{"compound": "K3Au3Sb2", "space_group": "R-3m", "system": "under uniaxial strain of -1.5% in the [0001] direction", "method": "HSE06@PBE", "calculated bandgap energy [eV]": 1.51}
{"compound": "rutile-type SiO2", "method": "WC", "calculated bandgap energy [eV]": 5.14, "expt.": "optical gap 8.75 eV (single crystal, 290 K, optical absorption threshold)"}
{"compound": "Fe3Cu4In", "space_group": "Pmmm", "method": "r²SCAN", "calculated bandgap energy [eV]": 0.00}
{"compound": "ordered Ge0.25Si0.75O2", "space_group": "C2/m", "method": "revPBE", "calculated bandgap energy [eV]": 4.08}
{"compound": "ordered Hg0.5Zn0.5Te", "space_group": "P3m1", "method": "PBEsol+D3(BJ)", "calculated bandgap energy [eV]": 0.00}
{"compound": "Ti2CS2", "space_group": "I4/mmm", "system": "(001)-plane biaxial strain: -1%", "method": "LDA", "calculated bandgap energy [eV]": 0.00}
{"compound": "GeBi2Te4", "space_group": "R-3m", "system": "(0001)-plane biaxial strain: -3%", "method": "HSE06", "calculated bandgap energy [eV]": 0.86, "expt.": "unstrained GeBi2Te4 (R-3m): band gap 0.2 eV"}
{"compound": "GeSi5", "space_group": "P3m1", "method": "HSE06", "calculated bandgap energy [eV]": 1.16}